Calculated properties

Formula  Space group  Case  measured  Functional  Result
KAg3CdC6N6  P312, no. 149  +1% biaxial strain in the (0001) plane  -  PBEsol  volume 19.7 A^3/atom
PICl6  P-421m  at 2 GPa  -  LDA  calculated electronic band gap 2.17 eV
Kr  Fm-3m, no. 225  at 4 GPa  -  HSE06+D3  volume 33.5 A^3/atom
Sr2Ti2Sb2OF2  I4/mmm  +1.5% biaxial strain in the (001) plane  -  PBEsol  softest optical mode frequency at q = 0 (negative if unstable) 76.77 cm⁻¹
HgGaTe2  I4/mcm, no. 140  -  -  PET-MAD-S 1.6 (machine-learned potential)  volume 28.6 A^3/atom
KSrSb  P63/mmc, no. 194  -  -  MACE-MPA-0 (machine-learned potential)  softest optical mode frequency at q = 0 (negative if unstable) 59.79 cm⁻¹
BaHgSn  P63/mmc, no. 194  -  volume 33.17 Å³/atom (diffraction)  SG4  volume 32.4 A^3/atom
Ba2Ag4CuGe3  P-4m2, no. 115  -  -  WC  density of states within about 0.2 eV of the Fermi energy 0.436 states/eV per atom
Fe5PtPd3Ni  P4mm, no. 99  -1.5% biaxial strain in the (100) plane  -  r2SCAN  density of states within about 0.2 eV of the Fermi energy 0.609 states/eV per atom; spin polarization near the Fermi level -57.94 %; largest atomic spin magnetic moment 3.115 Bohr magnetons
Ca2BiInS5  Cmc21, no. 36  at 6 GPa  -  r2SCAN  reciprocal of the direction-averaged inverse hole effective mass 0.649 mₑ
InTe  -  sheet, on the lattice of InSe  -  HSE06@PBE  conduction band minimum below the vacuum level 3.44 eV
YPd5Al2  I4/mmm, no. 139  -  -  BEEF-vdW  density of states within about 0.2 eV of the Fermi energy 0.304 states/eV per atom
Mg2Sc6N  Fm-3m, no. 225  -  -  PET-MAD-S 1.6 (machine-learned potential)  volume 20.9 A^3/atom
In2CaGe  Fm-3m, no. 225  -  -  OFR2  volume 24.7 A^3/atom
ZrMn4In  F-43m, no. 216  spins parallel  -  r2SCAN  net spin moment 2.18 μB/atom
Na2CaHfTe4  P2/m, no. 10  +2% biaxial strain in the (010) plane  -  r2SCAN  volume 31.5 A^3/atom
Na3VTe4  R3m, no. 160  -  -  r2SCAN  softest optical mode frequency at q = 0 (negative if unstable) 56.89 cm⁻¹
HgZn4S2Se3  R3m, no. 160  -2.4% biaxial strain in the (10-10) plane  -  HSE06  out-of-plane strain normal to (10-10) 2.198 %
cubic ZnO2  -  +2% uniaxial strain along [110]  -  PBEsol  volume 9.7 A^3/atom
ZrPt4Au4  I4/mmm, no. 139  -  -  EAM (force field)  softest optical mode frequency at q = 0 (negative if unstable) 39.16 cm⁻¹
Mg2RuCu  P4/mmm, no. 123  +3% biaxial strain in the (110) plane  -  HSE06  volume 15.5 A^3/atom
Ir3Pt  I4/mmm, no. 139  -  -  optB86b-vdW  density of states within about 0.2 eV of the Fermi energy 1.185 states/eV per atom
Y2AuMg  Fm-3m, no. 225  -  -  LDA  density of states within about 0.2 eV of the Fermi energy 0.894 states/eV per atom; average Fermi velocity 3.207 10⁵ m/s
Cu2HgTiSe2Te2  C2, no. 5  -  -  MACE-MPA-0 (machine-learned potential)  K0 43 GPa